Relaxed structures from a DFT study of Sc on C's site in Si2CN4 (Aea2)

They can include metastable forms and reference structures, such as a clean host or a free molecule. Learned potentials proposed many of the starting structures, and made any amorphous part.

A periodic cell (C11N48ScSi24, charge -3), relaxed in HSE06 with forces of up to 0.15 eV/Å left:
84
Lattice="10.9346 0 0 5.4673 -6.963 -7.2743 5.4673 6.963 -7.2743" pbc="T T T"
C 16.425 -0.029 -14.271
N 13.854 -1.156 -11.982
C 19.16 0.016 -11.856
N 19.247 -1.182 -11.809
N 19.057 1.215 -11.838
C 13.657 0.005 -11.666
N 13.466 1.151 -11.395
Si 14.141 4.011 -9.759
Si 13.115 -4.216 -9.695
Si 10.404 -2.839 -9.703
Si 11.395 2.81 -9.689
Si 16.906 2.804 -9.666
Si 7.659 -4.221 -9.631
Si 15.847 -2.86 -9.649
N 10.939 -1.226 -9.564
Si 8.659 4.312 -9.621
C 10.947 -0.024 -9.506
C 16.377 -0.028 -9.456
N 16.066 -1.189 -9.437
N 16.691 1.126 -9.433
N 10.964 1.173 -9.404
N 15.62 3.667 -8.951
N 11.605 -3.837 -8.932
N 17.096 -3.722 -8.865
N 14.33 -3.259 -8.921
N 8.89 -3.142 -8.934
N 12.905 3.142 -8.917
N 7.477 3.215 -8.929
N 10.195 3.793 -8.917
N 9.032 -0.851 -7.367
Si 14.18 -2.858 -7.251
Si 8.818 -2.554 -7.29
Si 7.606 2.882 -7.253
Si 10.392 4.123 -7.251
Si 15.866 4.329 -7.314
N 16.321 5.884 -7.278
Si 11.445 -4.161 -7.246
C 8.48 0.196 -7.167
Si 13.132 2.818 -7.248
Si 6.224 -3.855 -7.129
N 13.754 -1.216 -7.081
C 13.635 -0.021 -7.055
N 11.071 -5.797 -6.962
N 13.511 1.172 -7.004
N 10.849 5.74 -6.965
N 7.953 1.25 -6.939
N 12.96 -3.809 -6.488
N 10.249 -3.183 -6.514
N 15.662 -3.188 -6.475
N 11.595 3.134 -6.491
N 6.101 3.214 -6.519
N 8.875 3.797 -6.493
N 14.325 3.814 -6.516
N 6.779 -5.268 -6.361
N 7.464 -2.912 -6.388
Si 7.491 -4.285 -5.043
Si 5.966 2.836 -4.867
Si 13.137 -4.12 -4.793
Si 10.325 -2.901 -4.815
Si 4.89 -2.785 -4.799
Si 11.453 2.763 -4.81
Si 14.163 4.139 -4.84
Si 8.717 4.161 -4.818
N 5.29 -1.157 -4.608
C 10.874 -0.061 -4.584
C 5.435 0.029 -4.595
N 11.04 1.131 -4.598
N 5.645 1.21 -4.569
N 10.674 -1.243 -4.543
N 6.091 -3.756 -4.057
N 11.595 -3.83 -4.081
N 8.836 -3.359 -4.133
N 7.48 3.204 -4.077
N 12.958 3.157 -4.061
N 10.223 3.735 -4.056
N 4.742 3.768 -4.091
N 3.353 -3.075 -4.045
C 2.871 0.044 -2.623
N 8.278 -1.281 -2.315
C 8.153 -0.093 -2.28
N 8.012 1.107 -2.219
N 2.314 1.11 -1.974
N 2.778 -1.085 -1.841
Sc 1.49 -0.043 -0.294

A periodic cell (C11N48ScSi24, net moment 1 μB), relaxed in HSE06 with forces of up to 0.13 eV/Å left:
84
Lattice="10.9346 0 0 5.4673 -6.963 -7.2743 5.4673 6.963 -7.2743" pbc="T T T"
C 16.404 0.012 -14.334
N 19.098 1.13 -12.177
N 13.771 -1.217 -11.884
C 13.643 -0.023 -11.91
N 13.52 1.169 -11.871
C 19.155 -0.018 -11.725
N 19.292 -1.162 -11.444
Si 7.732 -4.059 -9.778
Si 11.44 2.829 -9.775
Si 13.208 -4.145 -9.689
Si 10.472 -2.795 -9.725
Si 15.936 -2.777 -9.727
Si 16.955 2.873 -9.715
Si 14.198 4.095 -9.735
Si 8.745 4.203 -9.743
N 10.958 1.216 -9.601
N 16.201 -1.116 -9.486
C 10.943 0.016 -9.535
C 16.39 0.063 -9.487
N 10.918 -1.18 -9.428
N 16.572 1.252 -9.444
N 11.682 -3.796 -8.974
N 17.175 -3.697 -8.994
N 14.419 -3.16 -8.972
N 8.966 -3.147 -8.972
N 12.964 3.146 -8.998
N 7.531 3.23 -8.979
N 10.257 3.821 -8.989
N 15.723 3.85 -8.948
Si 6.024 -4.202 -7.326
Si 11.507 -4.137 -7.301
Si 8.772 -2.81 -7.3
Si 14.281 -2.816 -7.293
N 13.003 0.964 -7.311
Si 13.011 2.645 -7.346
Si 7.69 2.84 -7.311
Si 10.397 4.155 -7.307
Si 15.743 3.98 -7.217
N 5.438 -5.732 -7.118
C 13.443 -0.133 -7.134
C 8.223 0.01 -7.08
N 8.032 1.196 -7.101
Sc 14.71 -6.428 -6.993
N 11.147 -5.769 -7.027
N 8.412 -1.173 -7.012
N 10.769 5.79 -7.039
N 13.846 -1.239 -6.918
N 13.071 -3.86 -6.585
N 7.573 -3.806 -6.572
N 10.312 -3.151 -6.551
N 15.798 -3.091 -6.568
N 11.596 3.194 -6.555
N 6.2 3.232 -6.53
N 14.339 3.276 -6.503
N 8.9 3.792 -6.544
N 15.172 5.403 -6.4
Si 14.344 4.263 -4.991
Si 7.703 -4.165 -4.906
Si 13.186 -4.156 -4.884
Si 4.979 -2.792 -4.895
Si 10.446 -2.789 -4.875
Si 6.053 2.822 -4.85
Si 11.541 2.872 -4.859
Si 8.765 4.138 -4.861
N 10.778 -1.153 -4.59
C 5.486 0.009 -4.617
C 10.983 0.036 -4.618
N 5.693 1.189 -4.638
N 11.179 1.218 -4.596
N 5.286 -1.169 -4.533
N 6.204 -3.745 -4.151
N 13.049 3.295 -4.166
N 11.675 -3.773 -4.131
N 3.466 -3.207 -4.131
N 8.938 -3.206 -4.125
N 7.597 3.098 -4.103
N 4.854 3.8 -4.114
N 10.292 3.822 -4.128
N 8.298 -1.194 -2.293
C 2.762 0.062 -2.287
N 2.64 1.251 -2.295
N 2.893 -1.137 -2.245
C 8.204 -0.012 -2.203
N 8.17 1.18 -1.912

A periodic cell (C11N48ScSi24, charge -5), relaxed in HSE06 with forces of up to 0.14 eV/Å left:
84
Lattice="10.9346 0 0 5.4673 -6.963 -7.2743 5.4673 6.963 -7.2743" pbc="T T T"
C 16.365 -0.032 -14.383
Sc 10.822 -0.12 -12.839
C 19.678 0.25 -12.174
N 19.803 -1.068 -11.972
N 18.626 0.96 -11.823
N 13.55 -1.134 -11.643
N 13.36 1.186 -11.491
C 13.02 -0.007 -11.165
C 11.724 -0.103 -10.144
N 11.279 -1.307 -9.914
Si 10.529 -2.758 -9.808
Si 11.444 2.665 -9.784
Si 14.111 4.014 -9.77
Si 13.123 -4.218 -9.721
Si 7.714 -4.074 -9.695
Si 15.856 -2.851 -9.662
N 11.188 1.011 -9.701
Si 16.862 2.805 -9.689
Si 8.696 4.097 -9.712
C 16.399 -0.03 -9.403
N 16.595 1.148 -9.362
N 16.202 -1.217 -9.348
N 11.617 -3.854 -8.955
N 8.963 -3.083 -8.994
N 15.599 3.684 -8.965
N 17.103 -3.811 -8.914
N 14.339 -3.259 -8.943
N 12.888 3.142 -8.918
N 7.424 3.251 -8.93
N 10.164 3.615 -8.926
Si 11.443 -4.181 -7.283
Si 14.128 -2.873 -7.277
Si 8.857 -2.613 -7.331
N 8.932 -0.907 -7.306
Si 13.075 2.802 -7.256
Si 10.336 4.106 -7.282
Si 15.822 4.237 -7.296
Si 6.128 -3.979 -7.153
C 8.516 0.208 -7.184
Si 7.618 2.932 -7.246
N 10.84 5.733 -7.166
N 10.955 -5.798 -7.05
N 13.595 -1.255 -7.111
C 13.499 -0.058 -7.072
N 16.29 5.77 -7.131
N 13.397 1.135 -6.98
N 8.132 1.33 -7.008
N 15.654 -3.075 -6.552
N 12.96 -3.891 -6.522
N 7.54 -3.221 -6.511
N 10.294 -3.154 -6.529
N 6.076 3.091 -6.547
N 11.542 3.149 -6.492
N 14.292 3.732 -6.525
N 8.81 3.938 -6.479
N 6.31 -5.317 -6.192
Si 7.393 -4.367 -5.041
Si 5.995 2.743 -4.88
Si 14.234 4.255 -4.873
Si 13.059 -4.354 -4.827
Si 10.306 -2.882 -4.82
Si 4.811 -2.826 -4.845
Si 11.416 2.857 -4.799
Si 8.599 4.333 -4.755
N 10.681 -1.187 -4.579
N 4.88 -1.132 -4.616
C 5.349 -0.032 -4.63
C 10.878 -0.002 -4.569
N 5.808 1.073 -4.598
N 11.078 1.192 -4.52
N 11.563 -3.81 -4.089
N 6.102 -3.576 -4.063
N 3.323 -3.287 -4.099
N 8.81 -3.302 -4.146
N 7.51 3.095 -4.122
N 12.931 3.292 -4.083
N 4.728 3.581 -4.113
N 10.183 3.834 -4.076
N 8.246 -1.276 -2.292
N 2.656 1.219 -2.262
N 2.977 -1.17 -2.228
C 8.156 -0.086 -2.246
C 2.798 0.021 -2.248
N 8.051 1.115 -2.17

A periodic cell (C11N48ScSi24, charge -4, net moment 1 μB), relaxed in HSE06 with forces of up to 0.14 eV/Å left:
84
Lattice="10.9346 0 0 5.4673 -6.963 -7.2743 5.4673 6.963 -7.2743" pbc="T T T"
C 16.375 -0.028 -14.381
Sc 10.997 -0.18 -12.782
C 19.572 0.136 -12.064
N 19.782 -1.112 -11.955
N 18.693 1.023 -11.844
N 13.495 -1.126 -11.707
N 13.361 1.193 -11.505
C 13.017 0.004 -11.174
C 11.71 -0.089 -10.158
N 11.248 -1.294 -9.962
Si 10.528 -2.761 -9.807
Si 11.442 2.682 -9.785
Si 14.112 4.025 -9.769
Si 13.128 -4.215 -9.723
Si 7.709 -4.079 -9.685
Si 15.855 -2.846 -9.664
N 11.164 1.025 -9.727
Si 16.866 2.815 -9.69
Si 8.699 4.109 -9.705
C 16.402 -0.026 -9.415
N 16.609 1.152 -9.403
N 16.206 -1.212 -9.349
N 11.622 -3.841 -8.956
N 8.96 -3.079 -9.002
N 15.607 3.699 -8.962
N 17.095 -3.817 -8.915
N 14.339 -3.247 -8.949
N 12.893 3.141 -8.923
N 7.428 3.25 -8.935
N 10.168 3.629 -8.929
Si 11.443 -4.176 -7.287
Si 14.132 -2.859 -7.286
Si 8.853 -2.629 -7.333
N 8.893 -0.928 -7.291
Si 13.064 2.793 -7.264
Si 7.628 2.924 -7.252
Si 10.339 4.112 -7.283
Si 15.831 4.208 -7.287
Si 6.105 -4.004 -7.157
C 8.505 0.198 -7.177
N 10.848 5.737 -7.158
N 13.58 -1.254 -7.116
C 13.491 -0.057 -7.076
N 10.978 -5.795 -7.038
N 13.394 1.136 -6.982
N 8.152 1.33 -7.014
N 5.348 5.746 -7.048
N 15.656 -3.065 -6.556
N 6.082 3.071 -6.551
N 12.967 -3.888 -6.527
N 7.548 -3.291 -6.526
N 10.296 -3.15 -6.533
N 11.54 3.15 -6.493
N 14.291 3.722 -6.531
N 8.81 3.942 -6.488
N 6.244 -5.335 -6.171
Si 7.395 -4.354 -5.033
Si 4.82 -2.805 -4.851
Si 6.011 2.73 -4.881
Si 14.232 4.169 -4.876
Si 13.066 -4.279 -4.836
Si 10.306 -2.869 -4.827
Si 11.399 2.86 -4.803
Si 8.594 4.337 -4.771
N 10.683 -1.18 -4.58
N 4.864 -1.117 -4.622
C 5.355 -0.027 -4.625
C 10.875 0.006 -4.568
N 5.833 1.069 -4.579
N 11.072 1.2 -4.513
N 11.569 -3.805 -4.095
N 6.106 -3.56 -4.065
N 3.335 -3.272 -4.097
N 8.815 -3.293 -4.146
N 7.516 3.101 -4.123
N 12.921 3.295 -4.078
N 4.734 3.572 -4.119
N 10.181 3.859 -4.082
N 8.254 -1.269 -2.276
N 2.658 1.223 -2.259
N 2.969 -1.166 -2.221
C 8.16 -0.079 -2.236
C 2.797 0.025 -2.246
N 8.052 1.122 -2.158

A periodic cell (C11N48ScSi24, charge +3), relaxed in DD-RSH-CAM:
84
Lattice="10.9346 0 0 5.4673 -6.963 -7.2743 5.4673 6.963 -7.2743" pbc="T T T"
C 16.549 -0.071 -14.365
N 21.435 0.282 -14.219
N 19.105 1.144 -12.106
N 13.888 -1.219 -11.914
N 19.327 -1.223 -11.88
C 19.204 -0.052 -11.897
C 13.684 -0.045 -11.927
N 13.488 1.13 -11.898
Si 7.7 -4.196 -9.665
Si 13.197 -4.104 -9.687
Si 10.44 -2.823 -9.671
Si 15.914 -2.819 -9.715
Si 11.477 2.793 -9.703
Si 17.001 2.757 -9.722
Si 8.746 4.136 -9.668
Si 14.218 4.099 -9.728
N 10.765 -1.189 -9.454
N 16.28 -1.192 -9.512
C 10.983 -0.017 -9.466
C 16.429 -0.017 -9.503
N 16.578 1.168 -9.451
N 11.196 1.156 -9.439
N 11.684 -3.79 -8.933
N 17.132 -3.749 -8.931
N 8.946 -3.252 -8.932
N 14.415 -3.168 -8.918
N 7.539 3.131 -8.935
N 12.973 3.248 -8.929
N 10.254 3.737 -8.932
N 15.732 3.706 -8.938
Si 11.533 -4.199 -7.282
Si 6.013 -3.986 -7.259
Si 8.789 -2.886 -7.267
Si 14.255 -2.724 -7.265
Si 7.74 2.717 -7.279
Si 13.085 2.807 -7.28
Si 15.81 3.604 -7.29
Si 10.389 4.095 -7.271
Sc 13.976 -6.014 -7.075
N 11.606 -5.924 -7.081
N 15.948 -5.492 -7.111
C 13.621 0.021 -7.063
N 13.531 1.208 -7.07
N 10.701 5.783 -7.06
N 8.506 -1.249 -6.992
N 13.713 -1.166 -7.012
C 8.269 -0.083 -7.043
N 8.031 1.087 -7.049
N 13.116 -3.871 -6.551
N 7.536 -3.818 -6.511
N 10.288 -3.34 -6.504
N 15.77 -2.997 -6.49
N 6.209 3.101 -6.479
N 11.638 3.211 -6.492
N 8.909 3.708 -6.509
N 14.364 3.739 -6.494
Si 10.447 -2.871 -4.856
Si 7.693 -4.204 -4.841
Si 13.21 -4.128 -4.821
Si 4.99 -2.77 -4.793
Si 6.044 2.778 -4.768
Si 11.483 2.76 -4.831
Si 8.77 4.119 -4.846
Si 14.23 4.06 -4.788
N 10.8 -1.243 -4.658
C 10.977 -0.062 -4.679
N 11.149 1.118 -4.66
C 5.5 -0.003 -4.494
N 5.671 1.176 -4.514
N 5.334 -1.176 -4.409
N 6.191 -3.792 -4.095
N 11.694 -3.815 -4.104
N 8.944 -3.255 -4.093
N 3.475 -3.203 -4.068
N 12.996 3.138 -4.069
N 7.556 3.165 -4.072
N 10.265 3.717 -4.086
N 4.814 3.759 -4.074
N 8.487 -1.156 -2.299
C 8.304 0.008 -2.28
C 2.706 -0.042 -2.158
N 2.888 -1.22 -2.135
N 2.521 1.134 -2.131
N 8.157 1.196 -2.024

A periodic cell (C11N48ScSi24, charge +1), relaxed in DD-RSH-CAM:
84
Lattice="10.9346 0 0 5.4673 -6.963 -7.2743 5.4673 6.963 -7.2743" pbc="T T T"
C 16.352 0.061 -14.316
N 13.875 -1.199 -11.859
C 19.123 0.043 -11.886
N 18.954 1.22 -11.934
N 19.283 -1.135 -11.79
C 13.663 -0.029 -11.826
N 13.46 1.145 -11.736
Si 7.669 -4.131 -9.696
Si 13.059 -4.066 -9.663
Si 8.7 4.128 -9.68
Si 14.228 4.228 -9.672
Si 15.883 -2.876 -9.649
Si 10.341 -2.731 -9.647
Si 16.919 2.798 -9.642
Si 11.476 2.885 -9.641
N 16.287 -1.221 -9.432
N 10.631 -1.077 -9.433
C 16.379 -0.027 -9.436
C 10.898 0.086 -9.408
N 16.467 1.174 -9.403
N 11.161 1.25 -9.336
N 17.058 -3.967 -8.94
N 11.583 -3.659 -8.891
N 8.839 -3.179 -8.89
N 14.352 -3.215 -8.914
N 7.51 3.142 -8.909
N 12.996 3.332 -8.893
N 10.228 3.86 -8.921
N 15.806 3.988 -8.927
N 16.48 -6.353 -7.651
Si 5.917 -4.595 -7.3
Si 11.41 -4.073 -7.232
Si 8.597 -2.87 -7.207
Si 14.221 -2.833 -7.239
Si 7.638 2.818 -7.218
Si 13.213 2.895 -7.233
Si 10.394 4.192 -7.237
Si 15.946 4.5 -7.181
N 5.494 6.14 -7.229
C 13.796 0.047 -7.067
N 13.577 1.23 -7.052
N 11.08 -5.725 -7.041
N 14.017 -1.134 -7.047
C 8.032 -0.044 -6.98
N 7.872 1.143 -6.973
N 10.684 5.846 -7.016
N 8.187 -1.233 -6.937
N 7.444 -3.991 -6.507
N 12.909 -3.667 -6.479
N 15.679 -3.459 -6.501
N 10.162 -3.145 -6.465
N 11.664 3.253 -6.507
N 6.16 3.362 -6.476
N 8.913 3.725 -6.477
N 14.407 3.926 -6.498
Si 4.947 -2.873 -4.876
Si 11.473 2.868 -4.853
Si 7.648 -4.204 -4.801
Si 13.119 -4.113 -4.832
Si 10.38 -2.824 -4.799
N 5.284 -1.194 -4.768
C 5.433 -0.004 -4.76
Si 5.942 2.851 -4.841
Si 8.715 4.124 -4.814
Si 14.192 4.217 -4.816
N 5.577 1.185 -4.714
N 11.154 1.166 -4.703
C 10.963 0.002 -4.637
N 10.798 -1.176 -4.371
N 3.426 -3.176 -4.074
N 8.869 -3.177 -4.055
N 7.46 3.197 -4.063
N 12.961 3.232 -4.08
N 10.221 3.724 -4.052
N 6.165 -3.756 -4.041
N 11.612 -3.771 -4.044
N 4.739 3.802 -4.035
C 2.721 -0.008 -2.286
N 2.688 1.171 -2.336
N 2.561 -1.216 -2.205
N 8.752 -1.004 -2.206
C 8.226 0.1 -2.193
N 7.814 1.199 -2.156
Sc 11.075 -0.67 -1.921

A periodic cell (C11N48ScSi24, net moment 1 μB), relaxed in DD-RSH-CAM:
84
Lattice="10.9346 0 0 5.4673 -6.963 -7.2743 5.4673 6.963 -7.2743" pbc="T T T"
C 16.391 0.005 -14.335
Sc 11.032 0.053 -12.845
N 19.714 -1.062 -12.021
C 19.2 0.036 -11.952
N 13.1 1.075 -11.995
N 13.957 -1.154 -11.862
C 13.612 -0.024 -11.928
N 18.823 1.153 -11.865
Si 13.165 -4.158 -9.675
Si 7.668 -4.115 -9.685
Si 10.427 -2.847 -9.699
Si 15.885 -2.831 -9.678
Si 16.91 2.816 -9.694
Si 11.418 2.856 -9.701
Si 14.174 4.116 -9.691
Si 8.685 4.164 -9.685
N 10.807 -1.184 -9.569
N 11.043 1.192 -9.569
N 16.223 -1.182 -9.522
C 10.924 0.004 -9.545
C 16.4 -0.006 -9.528
N 16.574 1.173 -9.511
N 11.652 -3.77 -8.925
N 17.114 -3.74 -8.92
N 8.923 -3.19 -8.938
N 14.373 -3.191 -8.929
N 7.475 3.196 -8.931
N 12.922 3.197 -8.938
N 15.663 3.713 -8.932
N 10.194 3.775 -8.923
Si 11.469 -4.146 -7.259
Si 8.733 -2.816 -7.269
Si 14.18 -2.777 -7.268
Si 7.679 2.789 -7.272
Si 13.11 2.82 -7.272
Si 15.916 4.041 -7.257
Si 10.381 4.155 -7.259
Si 5.917 -4.12 -7.225
N 8.417 -1.175 -7.063
N 13.641 -1.184 -7.111
C 8.293 0.007 -7.103
C 13.549 0.001 -7.106
N 8.192 1.193 -7.111
N 13.435 1.186 -7.069
N 11.097 -5.78 -7.033
N 10.75 5.788 -7.035
N 5.691 5.495 -6.863
N 5.369 -5.584 -6.785
N 12.978 -3.776 -6.506
N 7.492 -3.72 -6.52
N 10.24 -3.196 -6.51
N 15.707 -2.953 -6.526
N 6.153 2.98 -6.502
N 11.612 3.207 -6.507
N 14.362 3.725 -6.523
N 8.875 3.782 -6.5
Si 7.598 -4.133 -4.879
Si 14.257 4.156 -4.874
Si 13.103 -4.126 -4.842
Si 4.885 -2.76 -4.838
Si 10.368 -2.816 -4.841
Si 6.034 2.755 -4.814
Si 11.49 2.822 -4.837
Si 8.759 4.118 -4.832
N 10.64 -1.157 -4.613
C 10.932 0.002 -4.63
N 11.224 1.161 -4.615
C 5.455 -0.002 -4.468
N 5.133 -1.144 -4.435
N 5.779 1.143 -4.432
N 6.127 -3.711 -4.088
N 11.611 -3.739 -4.083
N 8.879 -3.291 -4.081
N 3.405 -3.23 -4.072
N 7.518 3.227 -4.067
N 12.977 3.308 -4.081
N 4.797 3.724 -4.092
N 10.244 3.735 -4.075
C 2.707 0.02 -2.252
N 2.569 1.204 -2.264
N 2.864 -1.163 -2.219
N 8.367 -1.2 -2.24
C 8.22 -0.015 -2.239
N 8.055 1.167 -2.214

A periodic cell (C11N48ScSi24, charge -2, net moment 1 μB), relaxed in DD-RSH-CAM with forces of up to 0.21 eV/Å left:
84
Lattice="10.9346 0 0 5.4673 -6.963 -7.2743 5.4673 6.963 -7.2743" pbc="T T T"
C 16.416 -0.015 -14.312
N 13.847 -1.15 -12.04
C 19.142 0 -11.883
N 18.994 1.186 -11.869
N 19.271 -1.187 -11.84
C 13.679 0.013 -11.73
N 13.506 1.158 -11.485
Si 13.129 -4.201 -9.688
Si 10.419 -2.829 -9.707
Si 15.845 -2.845 -9.654
Si 11.409 2.818 -9.695
Si 16.894 2.797 -9.67
Si 14.146 4.037 -9.749
Si 7.661 -4.161 -9.623
N 10.892 -1.206 -9.588
Si 8.664 4.23 -9.627
N 16.079 -1.181 -9.466
C 10.948 -0.013 -9.535
C 16.379 -0.025 -9.481
N 16.682 1.123 -9.461
N 11.011 1.175 -9.444
N 11.626 -3.802 -8.925
N 17.103 -3.702 -8.865
N 14.345 -3.252 -8.911
N 8.914 -3.159 -8.924
N 7.456 3.218 -8.914
N 12.899 3.182 -8.91
N 15.616 3.652 -8.942
N 10.187 3.774 -8.909
N 9.011 -0.883 -7.357
Si 8.838 -2.576 -7.28
Si 13.121 2.823 -7.251
Si 15.872 4.244 -7.294
Si 11.463 -4.151 -7.247
Si 14.179 -2.832 -7.25
C 8.489 0.171 -7.182
Si 7.617 2.855 -7.246
Si 10.385 4.13 -7.245
N 5.438 5.781 -7.213
Si 6.2 -3.828 -7.126
N 13.748 -1.196 -7.099
C 13.605 -0.012 -7.082
N 11.106 -5.796 -7.011
N 7.994 1.235 -6.982
N 13.454 1.17 -7.03
N 10.779 5.768 -7.017
N 12.968 -3.788 -6.483
N 10.257 -3.199 -6.504
N 15.667 -3.128 -6.469
N 6.113 3.15 -6.505
N 11.602 3.174 -6.476
N 8.872 3.79 -6.493
N 14.334 3.771 -6.498
N 6.699 -5.246 -6.358
N 7.49 -2.965 -6.393
Si 7.491 -4.264 -5.047
Si 13.123 -4.14 -4.802
Si 10.33 -2.891 -4.812
Si 4.883 -2.783 -4.788
Si 5.979 2.82 -4.848
Si 11.45 2.774 -4.807
Si 14.175 4.134 -4.835
Si 8.715 4.163 -4.822
N 10.682 -1.224 -4.578
C 10.889 -0.051 -4.61
C 5.426 0.025 -4.561
N 11.092 1.13 -4.604
N 5.181 -1.138 -4.534
N 5.666 1.191 -4.533
N 11.602 -3.807 -4.071
N 6.102 -3.73 -4.056
N 8.844 -3.33 -4.118
N 7.483 3.219 -4.067
N 4.743 3.74 -4.082
N 10.216 3.731 -4.053
N 3.356 -3.123 -4.037
N 12.958 3.162 -4.045
C 2.796 0.035 -2.437
N 8.329 -1.247 -2.297
C 8.174 -0.07 -2.274
N 8.007 1.12 -2.226
N 2.333 1.138 -1.956
N 2.787 -1.127 -1.88
Sc 1.437 -0.046 -0.153

A periodic cell (C11N48ScSi24, charge -3), relaxed in DD-RSH-CAM with forces of up to 0.17 eV/Å left:
84
Lattice="10.9346 0 0 5.4673 -6.963 -7.2743 5.4673 6.963 -7.2743" pbc="T T T"
C 16.42 -0.015 -14.296
N 13.88 -1.168 -11.954
C 19.153 0.01 -11.882
N 19.005 1.197 -11.864
N 19.281 -1.177 -11.843
C 13.68 -0.002 -11.696
N 13.493 1.145 -11.466
Si 14.144 4.025 -9.75
Si 13.126 -4.207 -9.681
Si 10.409 -2.835 -9.7
Si 11.394 2.824 -9.688
Si 16.901 2.802 -9.664
Si 7.659 -4.215 -9.621
Si 15.851 -2.852 -9.646
N 10.889 -1.207 -9.578
Si 8.644 4.307 -9.609
N 16.073 -1.18 -9.466
C 10.94 -0.014 -9.523
C 16.38 -0.026 -9.483
N 16.691 1.121 -9.466
N 10.999 1.174 -9.429
N 11.624 -3.803 -8.916
N 17.105 -3.695 -8.857
N 14.344 -3.257 -8.906
N 8.908 -3.159 -8.923
N 7.459 3.221 -8.912
N 12.893 3.18 -8.908
N 15.609 3.64 -8.939
N 10.182 3.783 -8.903
N 9.001 -0.881 -7.352
Si 8.828 -2.579 -7.282
Si 15.872 4.268 -7.296
Si 11.461 -4.15 -7.239
Si 14.185 -2.836 -7.243
C 8.481 0.177 -7.18
Si 13.119 2.825 -7.247
Si 7.615 2.87 -7.245
Si 10.381 4.136 -7.243
N 16.343 5.806 -7.248
Si 6.21 -3.841 -7.126
N 13.763 -1.195 -7.102
C 13.613 -0.012 -7.082
N 11.114 -5.796 -6.996
N 7.989 1.242 -6.983
N 13.453 1.168 -7.042
N 10.795 5.768 -6.99
N 12.965 -3.781 -6.475
N 10.253 -3.196 -6.502
N 15.665 -3.15 -6.463
N 6.113 3.165 -6.501
N 11.599 3.173 -6.477
N 8.874 3.79 -6.477
N 14.333 3.771 -6.496
N 6.722 -5.256 -6.362
N 7.484 -2.958 -6.385
Si 7.484 -4.287 -5.05
Si 13.133 -4.122 -4.788
Si 10.325 -2.892 -4.808
Si 4.886 -2.783 -4.783
Si 5.974 2.815 -4.847
Si 11.457 2.769 -4.805
Si 14.172 4.133 -4.831
Si 8.719 4.151 -4.805
N 5.259 -1.153 -4.577
N 10.667 -1.225 -4.575
C 10.883 -0.054 -4.615
C 5.436 0.02 -4.571
N 11.069 1.128 -4.633
N 5.673 1.188 -4.549
N 11.602 -3.803 -4.068
N 6.097 -3.745 -4.052
N 8.842 -3.345 -4.118
N 7.481 3.206 -4.06
N 4.744 3.743 -4.079
N 3.359 -3.101 -4.027
N 12.952 3.174 -4.046
N 10.218 3.714 -4.042
C 2.862 0.051 -2.611
N 8.321 -1.255 -2.308
C 8.169 -0.078 -2.273
N 8.005 1.113 -2.215
N 2.294 1.114 -1.971
N 2.753 -1.085 -1.854
Sc 1.443 -0.03 -0.305

A periodic cell (C11N48ScSi24, charge -4, net moment 1 μB), relaxed in DD-RSH-CAM:
84
Lattice="10.9346 0 0 5.4673 -6.963 -7.2743 5.4673 6.963 -7.2743" pbc="T T T"
C 16.381 -0.013 -14.388
Sc 10.944 -0.148 -12.786
C 19.533 0.122 -12.083
N 19.659 -1.13 -11.959
N 18.723 1.063 -11.868
N 13.512 -1.179 -11.634
N 13.347 1.134 -11.601
C 13.012 -0.03 -11.201
C 11.709 -0.075 -10.169
N 11.203 -1.254 -9.966
Si 10.534 -2.738 -9.807
Si 11.453 2.71 -9.773
Si 14.139 4.032 -9.76
Si 13.133 -4.212 -9.71
Si 7.713 -4.08 -9.675
Si 15.858 -2.841 -9.667
N 11.22 1.057 -9.746
Si 16.881 2.811 -9.686
Si 8.702 4.123 -9.694
C 16.409 -0.025 -9.454
N 16.189 -1.199 -9.397
N 16.638 1.141 -9.441
N 8.974 -3.094 -8.991
N 11.641 -3.796 -8.946
N 17.108 -3.782 -8.908
N 14.357 -3.262 -8.935
N 12.895 3.185 -8.916
N 7.438 3.254 -8.924
N 10.174 3.651 -8.919
N 15.618 3.672 -8.943
Si 11.462 -4.156 -7.285
Si 14.147 -2.835 -7.284
Si 8.85 -2.666 -7.319
N 8.803 -0.973 -7.251
Si 13.061 2.806 -7.267
Si 10.338 4.125 -7.268
Si 15.839 4.165 -7.268
Si 6.087 -3.984 -7.16
C 8.468 0.164 -7.177
Si 7.64 2.903 -7.247
N 11.056 -5.793 -7.081
N 13.627 -1.224 -7.147
C 13.489 -0.041 -7.117
N 8.16 1.306 -7.057
N 10.777 5.766 -7.133
N 13.34 1.137 -7.041
N 5.325 5.693 -6.992
N 12.972 -3.835 -6.515
N 7.56 -3.364 -6.525
N 10.292 -3.17 -6.524
N 15.663 -3.03 -6.542
N 6.106 3.055 -6.537
N 11.556 3.187 -6.483
N 14.307 3.677 -6.514
N 8.821 3.905 -6.47
N 6.159 -5.31 -6.181
Si 7.353 -4.395 -5.05
Si 6.004 2.743 -4.867
Si 14.223 4.163 -4.876
Si 13.084 -4.247 -4.833
Si 10.311 -2.877 -4.821
Si 4.834 -2.796 -4.837
Si 11.41 2.848 -4.805
Si 8.6 4.305 -4.754
N 10.684 -1.179 -4.611
N 4.936 -1.125 -4.586
C 5.356 -0.016 -4.604
C 10.884 -0.004 -4.606
N 5.759 1.099 -4.569
N 11.089 1.182 -4.567
N 11.589 -3.784 -4.082
N 6.11 -3.578 -4.066
N 3.351 -3.251 -4.082
N 8.836 -3.307 -4.123
N 7.508 3.09 -4.107
N 12.927 3.273 -4.066
N 4.74 3.61 -4.117
N 10.183 3.818 -4.069
N 8.327 -1.246 -2.283
N 2.961 -1.154 -2.223
C 8.18 -0.071 -2.24
C 2.78 0.028 -2.237
N 8.02 1.117 -2.162
N 2.626 1.215 -2.238
